First-principles data

Within GFN1-xTB (tight binding), In$_{3}$GaAlN$_{5}$ in R3m (remark: without LO-TO splitting) is found to have a highest phonon wavenumber at q = 0 (without LO–TO splitting) of 521 1/cm.
Within LAK, rock-salt BaSe in Fm-3m (at 1 gigapascals) (remark: without LO-TO splitting) is found to have a highest phonon wavenumber at q = 0 (without LO–TO splitting) of 111 1/cm. When BaSe (Fm-3m) at ambient pressure is measured, the highest zone-centre phonon is 100 cm⁻¹ (infrared reflection TO mode).